Computed values

[HSE06@PBE] ordered AlAs0.5Sb0.5 (R3m): calculated min. direct gap = 0.958 eV
[HSE06@PBE] Cs2SnGeCl6 (P4/mmm): calculated min. direct gap = 0.714 eV
[TPSS] 4H-SiC: calculated min. direct gap = 3.305 eV [experiment: SiC (3C, F-43m): smallest direct gap = 6.0 eV (298 K)]
[HSE06@PBE] fergusonite LaNbO4 (C2/c), -1.5% biaxial strain parallel to (001): calculated min. direct gap = 5.700 eV [experiment: LaNbO4 (C2/c): optical gap = 4.35 eV (from a fit that allows for excitons, at an unstated temperature, by diffuse reflectance, on a powder)]